Simulation summary

alpha-Ti (space group P63/mmc), Co substituting for Ti, 1 in 36; DFT-HSE06; density of states within about 0.4 eV of the Fermi level 0.741 states/eV per atom
(010) Ru3TaTi2 surface (space group Cmmm), film 13.0 angstroms in thickness; DFT-PBEsol; surface energy 2.59 J/m²
Ga2ZnPo2Te2 (space group C2); DFT-PBEsol; energy of formation -0.23 eV per atom
Zn2Cu7 (space group P-62m), neutral Cu vacancy (V_Cu) (11-fold site), 27-site supercell; DFT-r2SCAN; mean outward shift of the defect site's first shell of neighbours -0.046 Å; largest shift of a host atom 0.076 Å
Ba2Ca7 (space group P-31m); vdW-DF2; density of states within about 0.4 eV of the Fermi level 1.427 states/eV per atom
Ag2CaGeF8 (space group Cmmm), neutral F vacancy (V_F) (3-fold site), 24-site supercell; DFT-PBEsol (remark: doubtful); net spin moment of the cell 0.185 μB; largest spin moment on one atom 0.031 μB
Zn3CdS4 (space group R3m); DFT-HSE06; theoretical widest gap near the Fermi level 2.722 eV; theoretical gap between filled and empty levels 2.722 eV [experiment: Cd0.25Zn0.75S (alloy, P63mc): band gap = 3.2 eV (film, optical absorption)]
V2Se3 (space group C2/m), two-dimensional crystal, 1 monolayer; DFT-r2SCAN (remark: doubtful: it includes the strain energy of another functional's geometry); energy of formation -0.80 eV per atom